Computed values

GW (G0W0@PBE) run on zincblende indium phosphide (#216), -1.5% (001) biaxial strain, out-of-plane dimension fixed finished: computed smallest valence-to-conduction band gap at the same k-point = 1.342 eV [observed: unstrained InP (cubic, F-43m): band gap 1.34 eV (293 K)]
HSE06@PBE run on antifluorite sodium sulfide (#225), (001) biaxial strain, ε = -1% finished: computed smallest valence-to-conduction band gap at the same k-point = 3.538 eV
HSE06@PBE run on gallium aluminum phosphide (GaAl2P3) (#156) finished: computed smallest valence-to-conduction band gap at the same k-point = 2.958 eV
HSE03 run on ScInAlN3 (P3m1), +2% uniaxial strain along [0001] finished: computed smallest valence-to-conduction band gap at the same k-point = 3.157 eV
HSE06@PBE run on Al2InP2As (#119) finished: computed smallest valence-to-conduction band gap at the same k-point = 2.524 eV
PBE0 run on Zn2SeTe (#115), uniaxial strain ε = +1% along [001] finished: computed smallest valence-to-conduction band gap at the same k-point = 2.373 eV [observed: unstrained ZnSe0.5Te0.5 (alloy, F-43m): band gap 2.3 eV]
GW (G0W0@PBE) run on boron nitride (#187) finished: computed smallest valence-to-conduction band gap at the same k-point = 6.125 eV [observed: BN (hexagonal (layered), P63/mmc): smallest direct gap 6.42 eV (film, 300 K, photocurrent excitation spectroscopy)]
PBEsol run on gallium antimonide-I, -3.6% (001) biaxial strain, out-of-plane dimension fixed finished: computed smallest valence-to-conduction band gap at the same k-point = 0.443 eV [observed: unstrained GaSb (zincblende, F-43m): band gap 0.73 eV (300 K)]
optB88-vdW run on cadmium cyanamide (#166) finished: computed smallest valence-to-conduction band gap at the same k-point = 2.288 eV
r²SCAN+rVV10 run on δ-HAlO2 (#31), +3% (001) biaxial strain, out-of-plane dimension fixed finished: computed smallest valence-to-conduction band gap at the same k-point = 6.159 eV
PBEsol run on cadmium zinc sulfide (CdZnS2) (#115), +2.4% (001) biaxial strain, out-of-plane dimension fixed finished: computed smallest valence-to-conduction band gap at the same k-point = 1.247 eV
GW (G0W0@PBE) run on zinc-blende CdS (F-43m) finished: computed smallest valence-to-conduction band gap at the same k-point = 1.942 eV [observed: band gap 2.42 eV (sphalerite, 298 K)]
optB86b-vdW run on alpha-rhombohedral boron, (0001) biaxial strain, ε = -1% finished: computed smallest valence-to-conduction band gap at the same k-point = 1.617 eV [observed: B (amorphous): smallest direct gap 2.08 eV (298 K, onset of direct absorption, tentative assignment, 0.37 um film, optical absorption)]
PBE run on cubic zinc telluride, uniaxial ε_[111] = +3%, ε⊥ = 0 finished: computed smallest valence-to-conduction band gap at the same k-point = 1.123 eV [observed: unstrained ZnTe (F-43m): band gap 2.39 eV (2 K)]
HSE06 run on wurtzite indium nitride (#186), at a pressure of 3 GPa finished: computed smallest valence-to-conduction band gap at the same k-point = 0.814 eV [observed: InN (wurtzite, P63mc) at ambient pressure: band gap 0.7 eV (298 K, approximate)]
HSE06@PBE run on InB3N4 (#215), +1.5% (001) biaxial strain, out-of-plane dimension fixed finished: computed smallest valence-to-conduction band gap at the same k-point = 4.493 eV